Calculated properties

[r²SCAN] TiSi4TaC6 (P3m1), +2.4% biaxial strain in (10-10), no Poisson relaxation (remark: doubtful: the average over energy may be far from the value at the Fermi level itself, and can even change the other way): density of states within about 0.4 eV of the Fermi energy = 0.175 states/eV per atom
[MACE-MPA-0 (machine-learned potential)] Sc2SbO2 (I4/mmm) (remark: without LO-TO splitting): highest Γ-point phonon frequency = 574 cm-1
[SevenNet-l3i5 (machine-learned potential)] ordered Ta3Te1.5S0.5 (Amm2) (remark: doubtful: it includes the strain energy of another functional's geometry): enthalpy of formation = -0.40 eV/atom
[HSE] Ti2Hf5C7 (R3m) (remark: without LO-TO splitting): highest Γ-point phonon frequency = 774 cm-1
[GGA-PBEsol] VMnAl2 (F-43m), [110] axis strained by -3%, remaining dimensions unchanged: energy relative to the unstrained structure = 10.86 meV per atom, stress along the uniaxial loading direction (positive for tension) = -9.618 GPa
[GGA-PBEsol] CaCuP (P63/mmc) (remark: without LO-TO splitting): highest Γ-point phonon frequency = 309 cm-1
[PET-OMAD-S (machine-learned potential)] Ag3Ge (Pm-3m): compression modulus = 99 GPa
[PET-OMat-S (machine-learned potential)] Mo8FeW (P-1) (remark: not the ground state; without LO-TO splitting): highest Γ-point phonon frequency = 252 cm-1
[LDA] SiS2 (P21/c): lowest optical-branch frequency at the BZ center (negative for an imaginary mode) = 81.57 cm-1
[r²SCAN] KVOBr3Cl (P1), +0.75% biaxial strain in the (001) plane: out-of-plane strain ε_⊥ for the (001) orientation = -0.365 %
[r²SCAN+D3(BJ)-ATM+SOC] AgAuBr2Cl2 (P-1): enthalpy of formation = -0.53 eV/atom
[r²SCAN+D3(BJ)-ATM] LuInGa2N4 (I-4): enthalpy of formation = -0.77 eV/atom
[PET-OMat-S (machine-learned potential)] Ga5N2AsSb2 (R3m): lowest optical-branch frequency at the BZ center (negative for an imaginary mode) = 29.81 cm-1
[SevenNet-l3i5 (machine-learned potential)] NaBi2TaO6 (R3), -3% biaxial strain in the (10-10) plane: energy relative to the unstrained structure = 7.082 meV per atom, average in-plane normal stress (+ tensile, − compressive) = -2.612 GPa
[r²SCAN] KCd2InTe2Se2 (Fmm2) (remark: doubtful: the cell and its end members may not have kept one structure): formation energy referenced to the I-42m phases of KCd2InSe4 and KCd2InTe4 = -7.242 meV per atom
[HSE] LaCuOS (P4/nmm): computed band gap = 2.98 eV; vs observed: band gap = 3.1 eV